DFT results

Experiment gives Bi7O5F11 (C2) a = 13.524, b = 5.529, c = 9.189 Å (293 K, powder X-ray diffraction, on the paper's own axes). When Bi7O5F11 (No. 5) is calculated with hybrid DFT (HSE06) (remark: it relaxed far from the starting structure), the a-axis lattice constant is 13.610 Å, the b-axis length is 5.613 Å, the cell parameter along the c axis is 9.197 Å and the angle β between lattice vectors a and c is 96.02 deg.

Measurements on NaV2O5 (Pmmn) find a static permittivity of 7.7 (single crystal, along c, 300 K, oscillator fit to infrared reflectivity). When NaV2O5 (Pmmn) is calculated with r2SCAN+D3, with PBEsol+U's ε∞, the total (electronic + ionic) dielectric constant is 13.4.

Measurements on MnBr2 (P-3m1) find a formation enthalpy of -92 kcal/mol (298 K, from Mn(s) and liquid Br2, evaluated from literature data). When MnBr2 (manganese(II) bromide) (No. 164) is calculated with RPBE, the E_f is -0.87 eV atom⁻¹.

Experimentally, Rh2S3 (Pbcn) has a formation enthalpy of -262.8 kJ/mol (298 K). We ran BLYP on Rh2S3 (Pbcn) and found that its E_f is -0.42 eV atom⁻¹.

As measured, Fe3O4 (Fd-3m) has a bulk modulus of 180 GPa (inverse spinel, single crystal, single-crystal XRD in diamond anvil cell). We ran PBEsol, Reuss's bound at 300 K, on the crystal relaxed again in that on inverse spinel iron(II,III) oxide and found that its K0 is 176 GPa.

We ran vdW-DF3-opt2 on cubic rubidium borohydride (No. 216) and found that its shear modulus (isotropic average) is 8.99 GPa, its Young's modulus (isotropic average) is 22.6 GPa, its isotropic transverse contraction ratio is 0.260, its elastic stiffness coefficient c11 is 40.0 GPa, its elastic stiffness coefficient c12 is 3.6 GPa and its elastic stiffness coefficient c13 is 3.6 GPa.

In experiments on Bi2Mo3O12 (P21/c), the static permittivity is 19 (ceramic, at microwave frequency). We ran PBE+D3 on Bi2Mo3O12 (P21/c) (remark: D3 may have made this false; it relaxed far from the starting structure) and found that its total (electronic + ionic) dielectric constant is 28.7.

In experiments on Ag2WO4 (Fd-3m), the band gap is 3.21 eV (powder, diffuse reflectance). We ran an optimally tuned hybrid with spin-orbit coupling on γ-Ag2WO4 (Fd-3m) (on the r2SCAN structure) and found that its computed smallest direct gap is 4.70 eV.

In experiments on Sb2O5 (C2/c), a = 12.65, b = 4.78, c = 5.42 Å (powder, X-ray diffraction, on the paper's own axes). We ran optB86b-vdW on Sb2O5 (antimony pentoxide) (No. 15) and found that its a-axis lattice constant is 12.786 Å, its b-axis length is 4.851 Å, its cell parameter along the c axis is 5.481 Å and its angle β between lattice vectors a and c is 103.74 deg.

In the lab, ZnSe (F-43m) shows a zone-centre TO phonon of 206 cm⁻¹ (zincblende, 300 K). When zinc blende ZnSe (No. 216) is calculated with BLYP, the TO phonon frequency at Γ is 179 cm⁻¹.

We ran B3LYP on AuCl3 (gold(III) chloride) (No. 14) (remark: it relaxed far from the starting structure) and found that its computed smallest direct gap is 3.13 eV.

Measurements on ScRh3 (Pm-3m) find a formation enthalpy of -207 kJ/mol (give or take 0.015, by direct synthesis calorimetry). We ran RPA on ScRh3 (Pm-3m) (on the r2SCAN structure) and found that its E_f is -0.60 eV atom⁻¹.

We ran DFT (r2SCAN) on Ce3Ga3Ge2O10S3 (P-62c) and found that its E_f is -2.36 eV atom⁻¹.

We ran HSEsol on L12 Pd3Fe (No. 221) and found that its volume per atom is 14.0 A^3/atom.

We ran DFT (PBE) on EuLiPSe4 (No. 40) (remark: in its own antiferromagnetic order) and found that its net magnetization is 0.00 μ_B/atom.

In the lab, WCl4 (C2/m) shows a formation enthalpy of -443.1 kJ/mol, or -0.9185 eV/atom (298 K). We ran PET-OMat (a learned potential that was trained on PBE), at its own relaxed structure and not DFT's on WCl4 (tungsten tetrachloride) (No. 12) (remark: in space group P-1) and found that its E_f is -0.84 eV atom⁻¹.

In experiments on Li2WO4 (R-3), the volume is 13.61 Å³/atom (diffraction). When phenacite-type lithium tungstate is calculated with optB88-vdW, the volume per atom is 13.7 A^3/atom.

Experiment gives In4Se3 (Pnnm) a = 12.308 Å (single crystal, single-crystal X-ray diffraction, on the paper's own axes). We ran optB86b-vdW on In4Se3 (tetraindium triselenide) (No. 58) and found that its a-axis lattice constant is 12.381 Å, its b-axis length is 15.251 Å and its cell parameter along the c axis is 4.143 Å.

As measured, SiC (F-43m) has an electronic permittivity of 6.5 (3C). When 3C-silicon carbide is calculated with hybrid DFT (HSE06), the high-frequency relative permittivity is 6.37.

Experimentally, InHfPd2 (Fm-3m) has a = 6.534 Å (polycrystal, powder X-ray diffraction). We ran HSE06+D3 on Heusler InHfPd2 and found that its a-axis lattice constant is 6.453 Å.

Measurements on HgCl2 (Pnma) find a band gap of 4.4 eV. We ran HSE06+D3 on HgCl2 (mercuric chloride) (No. 62) and found that its computed energy band gap is 4.26 eV.

Measurements on SrF2 (Fm-3m) find a highest zone-centre phonon of 383 cm⁻¹ (fluorite, 300 K). We ran revPBE on cubic strontium fluoride (remark: without LO-TO splitting) and found that its highest Γ-point phonon frequency is 258 cm⁻¹.

As measured, HfO2 (P21/c) has a volume of 11.53 Å³/atom (diffraction). When m-hafnium oxide is calculated with AM05, the volume per atom is 11.4 A^3/atom.

We ran DFT (PBE) on NaCl-type ytterbium monoselenide and found that its elastic stiffness coefficient c33 is 131 GPa, its elastic stiffness coefficient c44 is 28.6 GPa and its elastic stiffness coefficient c66 is 28.6 GPa.